[r²SCAN0] Li2TiGeO5 (P4/nmm): cell volume per atom = 10.5 Å^3/atom
[PBE+D3] antifluorite K2Se (Fm-3m): cell volume per atom = 36.7 Å^3/atom; vs lab value: volume = 37.69 Å³/atom (diffraction)
[LAK] pyrite-type MnSe₂ (Pa3̄): cell volume per atom = 23.3 Å^3/atom; vs lab value: volume = 22.02 Å³/atom (diffraction)
[revTPSS] zincblende GaAs: cell volume per atom = 22.9 Å^3/atom; vs lab value: volume = 22.59 Å³/atom (diffraction)